Compound	Symmetry	Case	Theory	Volume [Å³ per atom]	experiment
Au2WS4	I-42m	-	LDA	21.5	-
Li2CdSiTe4	I-42m	-0.75% uniaxial strain along [001]	HSE06	30.4	-
AgCu2Bi4	R-3m	at 3 GPa	MACE-MPA-0 (machine-learned potential)	23.8	-
TiSi3C4	Amm2	-	GFN1-xTB (tight binding)	11.3	-
Fe3CoPdMn	P3m1	at 5 GPa	r2SCAN	12.4	-
Ta4W	I4/m	-	EAM (force field)	17.5	-
Ga2STe2	Imm2	-	OFR2	28.1	-
Y4AsC2Se	P2/m	-	LDA	18.9	-
Sn2GePb	I-42d	+1.5% uniaxial strain along [001]	r2SCAN	33.5	-
LN-type zinc metatitanate	-	-	PBEsol	10.2	-
digallium trisulfide	I41md	+2% uniaxial strain along [001]	PET-OMat-S+D3(BJ) (machine-learned potential)	24.3	unstrained Ga2S3 (Cc): volume 21.34 Å³/atom (294 K, diffraction)
Li2GaAlO4	Pmn21	-	PBEsol	10.3	-